{"compound": "magnesium cadmium copper oxide MgCdCuO3", "space_group": "Cmcm", "method": "PBEsol", "volume per atom [Å³ per atom]": 12}
{"compound": "alpha-manganese sesquioxide", "space_group": "Ia-3", "system": "-0.75% uniaxial strain along [001]", "experiment": "unstrained Mn2O3 (Pbca): ordered moment = 3.3 μB (for Mn, 2 K, neutron powder diffraction)", "method": "PBE+U", "maximum local spin moment [Bohr magnetons]": 4.001}
{"compound": "manganese zinc selenide MnZn4Se5", "space_group": "R3m", "method": "PBE", "total magnetic moment per atom [μ_B/atom]": 0.5}
{"compound": "ordered Sc0.875In0.125N", "space_group": "P2/m", "method": "PET-OMat-S+D3(BJ) (machine-learned potential)", "Voigt–Reuss–Hill shear modulus [GPa]": 145.1, "Young's modulus E in the Hill approximation [GPa]": 351.0, "νH": 0.209, "polycrystalline longitudinal elastic wave velocity vl [km/s]": 8.951, "transverse elastic wave velocity in the polycrystal [km/s]": 5.426, "θD from the mean sound velocity [K]": 793.1}
{"compound": "AgAl intermetallic", "space_group": "Pm", "system": "+3% biaxial strain in the (001) plane", "experiment": "unstrained AgAl (R-3m): volume = 17.18 Å³/atom (diffraction)", "method": "EAM (force field)", "volume per atom [Å³ per atom]": 17}
{"compound": "nickel tin antimonide Ni3Sn2Sb2", "space_group": "C2/m", "system": "-2% biaxial strain in the (100) plane", "method": "optB88-vdW", "theoretical band gap Eg [eV]": 0.0}
{"compound": "zirconium tin platinum sulfide Zr2SnPtS8", "space_group": "C2/c", "method": "GFN1-xTB (tight binding)", "orientationally averaged effective hole mass (harmonic average) [m_0]": 0.665, "maximum phonon frequency at Γ (simulation cell) [cm-1]": 372.5, "relative energy taking the C2/m atomic ordering with 67% unlike-species pairs as zero [meV per atom]": -0.778}
{"compound": "In2Al5PAs6", "space_group": "Cm", "system": "+1.8% shear strain between [100] and [010]", "method": "PBE", "orientationally averaged effective hole mass (harmonic average) [m_0]": 0.194, "E(ε) − E(0) [meV per atom]": 0.719, "shear stress component [GPa]": 0.518}
{"compound": "ordered Zr0.25Hf0.75O2", "space_group": "Cm", "method": "PBEsol", "me* [m_0]": 3.28}
{"compound": "rhombohedral chromium(III) selenide", "space_group": "R-3", "experiment": "ordered moment = 2.6 μB (for Cr, 6.5 K, quoted from the magnetic structure study of Adachi et al.)", "method": "optB86b-vdW", "maximum local spin moment [Bohr magnetons]": 3.042}
{"compound": "Mg2GeSiO6", "space_group": "R3", "method": "MACE-MPA-0+D3(BJ) (machine-learned potential)", "B0 [GPa]": 186}
{"compound": "hafnium zirconium titanium nitride Hf2ZrTi2N5", "space_group": "Imm2", "system": "-1.6% biaxial strain in the (100) plane", "method": "PBE", "volume per atom [Å³ per atom]": 11}
{"compound": "LiH (lithium hydride)", "space_group": "P63/mmc", "method": "MACE-MPA-0 (machine-learned potential)", "softest optical mode frequency at q = 0 (negative if unstable) [cm-1]": 306.9}
{"compound": "GeBiSbTe4", "space_group": "R3m", "method": "r²SCAN+rVV10", "remark": "doubtful: it includes the strain energy of another functional's geometry", "ΔEf [eV/atom]": -0.1}
{"compound": "Ga2AlN3", "space_group": "P3m1", "system": "at 4 GPa", "method": "PBEsol", "a-axis lattice constant [angstrom]": 3.138, "lattice parameter c [angstrom]": 15.26, "ρ_calc [g/cm3]": 5.319, "average nearest-neighbor distance ⟨dNN⟩ [angstrom]": 1.908, "shortest Al–X distance (X in the first shell) [angstrom]": 1.884, "longest center-to-vertex distance in the Al coordination polyhedron [angstrom]": 1.902}
{"compound": "AuGa3 intermetallic", "space_group": "Amm2", "method": "PBEsol", "volume per atom [Å³ per atom]": 18}
{"compound": "TlGaPAs", "space_group": "Pmm2", "method": "PET-MAD-S 1.6 (machine-learned potential)", "B0 [GPa]": 61}
{"compound": "ordered W0.5Mo0.5Te2", "space_group": "C2/m", "system": "-0.75% uniaxial strain along [010]", "method": "TASK", "remark": "doubtful", "me* [m_0]": 0.50}
{"compound": "ordered Zr0.5Ti0.5S2", "space_group": "P-3m1", "system": "-2.4% biaxial strain in the (0001) plane", "method": "PBE+D3(BJ)", "E(ε) − E(0) [meV per atom]": 13.14, "mean biaxial stress (tension positive) [GPa]": -4.260}
{"compound": "Ge2SbInTe5", "space_group": "P3m1", "system": "P3m1 order with 40% unlike pairs", "method": "r²SCAN+rVV10", "volume per atom [Å³ per atom]": 29}
{"compound": "MoPt", "space_group": "P-6m2", "method": "SevenNet-l3i5 (machine-learned potential)", "ΔEf [eV/atom]": -0.2}
{"compound": "Ca2NH (calcium nitride hydride)", "space_group": "P-3m1", "method": "PBE0", "theoretical band gap Eg [eV]": 3.3}
{"compound": "H2O (water)", "space_group": "C2221", "experiment": "volume = 8.13 Å³/atom (diffraction)", "method": "MACE-MPA-0+D3(BJ) (machine-learned potential)", "volume per atom [Å³ per atom]": 8}
{"compound": "V4Co4N", "space_group": "Imm2", "method": "PBEsol", "volume per atom [Å³ per atom]": 11}
{"compound": "copper tin zinc oxide CuSn2ZnO4", "space_group": "P4mm", "method": "rev-vdW-DF2", "mean density of states in a window of roughly ±0.2 eV centred on EF [states/eV per atom]": 0.287}
{"compound": "strontium hafnium zirconium nitride Sr2HfZrN4", "space_group": "C2/m", "system": "+1.5% uniaxial strain along [100]", "method": "HSE06@PBE", "theoretical lowest direct bandgap [eV]": 1.655}
{"compound": "titanium tungsten aluminum carbide TiWAlC", "space_group": "P-6m2", "system": "P-6m2 order with 0% unlike pairs", "method": "r2SCAN", "theoretical band gap Eg [eV]": 0.0}
{"compound": "ordered Hf0.25Zr0.75Si", "space_group": "Pmmm", "method": "r2SCAN", "theoretical band gap Eg [eV]": 0.0}
{"compound": "MoS3 (molybdenum trisulfide)", "system": "2D sheet, +0.5% biaxial strain in its plane", "method": "HSE06", "theoretical lowest direct bandgap [eV]": 1.428}
{"compound": "PbFCl-type lanthanum oxychloride", "system": "-3% biaxial strain in the (001) plane", "method": "PBE", "E(ε) − E(0) [meV per atom]": 13.72, "mean biaxial stress (tension positive) [GPa]": -3.677}
{"compound": "scandium niobium selenide ScNbSe3", "space_group": "R-3", "method": "PET-OMAD-S (machine-learned potential)", "remark": "without LO-TO splitting", "ω_max(Γ) [cm-1]": 297}
{"compound": "LiY3Pd2Cd2 intermetallic", "space_group": "R-3m", "method": "PET-OMat-S (machine-learned potential)", "volume per atom [Å³ per atom]": 24}